InTe (Fm-3m): calculated and measured properties

Bulk modulus: lab: 69.7 GPa (6-coordinate) | calculated: PET-OMat-S (machine-learned potential) 47.51 GPa; DFT (PBEsol) 49 GPa; r2SCAN+D3(BJ)-ATM+SOC 48.23 GPa; DFT-LDA 54.3 GPa; r2SCAN meta-GGA 46.18 GPa; rev-vdW-DF2 43.14 GPa; r2SCAN+rVV10 49 GPa; MACE-MPA-0 (machine-learned potential) 35.85 GPa; PBE+D3 43.87 GPa; DFT (PBE) 40.12 GPa; PET-OMAD-S (machine-learned potential) 45.32 GPa; PBE+D3(BJ) 46.64 GPa; PET-MAD-S 1.6 (machine-learned potential) 40.38 GPa; BEEF-vdW 34.97 GPa
Superconducting temperature: lab: 3.5 K (NaCl type, metastable, retained from high pressure, approximate); 3.51 K (by magnetisation, on a polycrystal) | calculated: PBEsol + spin-orbit coupling, by Allen and Dynes formula 2.1 K; anisotropic Eliashberg theory in r2SCAN 3.4 K; r2SCAN meta-GGA 3.3 K; PBEsol + spin-orbit coupling, by McMillan's formula 2 K; PBEsol + spin-orbit coupling 1.8 K; r2SCAN, by Allen and Dynes formula 3.6 K; isotropic Eliashberg theory in PBEsol 1.7 K; anisotropic Eliashberg theory in PBEsol 1.7 K; isotropic Eliashberg theory in r2SCAN 3.3 K; r2SCAN, by McMillan's formula 3.5 K
Electron-phonon coupling: lab: 0.78 (polycrystal, by McMillan's formula, McMillan equation from Tc and calorimetric Debye temperature); 0.63 (cubic rocksalt, by McMillan's formula, specific heat with McMillan formula) | calculated: Eliashberg theory (on r2SCAN's linear response, with PBEsol's spin-orbit correction) 0.81; linear response in PBEsol 0.63; DFT (PBEsol) 0.632; PBEsol + spin-orbit coupling 0.64; linear response in r2SCAN 0.79; r2SCAN meta-GGA 0.8
Volume: lab: 29.22 Å³/atom (diffraction) | calculated: MACE-MPA-0 (machine-learned potential) 31.2 Å³/atom; revPBE 31.95 Å³/atom; rSCAN 30.21 Å³/atom; N12-SX 29.5 Å³/atom; r2SCAN meta-GGA 30.22 Å³/atom; WC 29.33 Å³/atom; TM 29.06 Å³/atom; r2SCANh 30.09 Å³/atom; MS-B86bl 30.09 Å³/atom; PW91 30.89 Å³/atom; HSE06 hybrid DFT 30.11 Å³/atom; DFT-LDA 28.17 Å³/atom; DFT (PBE) 31.06 Å³/atom; PBE0 30.04 Å³/atom
Lattice constant a: lab: 6.177 Å (298 K); 6.154 Å; 6.18 Å (cubic rocksalt, 300 K, powder X-ray diffraction); 6.16 Å (NaCl type, made at high pressure and temperature) | calculated: rev-vdW-DF2 6.24 Å; r2SCAN meta-GGA 6.23 Å; DFT (PBE) 6.287 Å; MS2 6.157 Å; PBE0 6.217 Å; vdW-DF2 6.579 Å; RPBE 6.374 Å; r2SCAN+rVV10 6.19 Å; revTPSS 6.181 Å; HSE06 hybrid DFT 6.222 Å; r2SCANh 6.22 Å; PBE+D3 6.186 Å; DFT (PBEsol) 6.159 Å; DFT-LDA 6.078 Å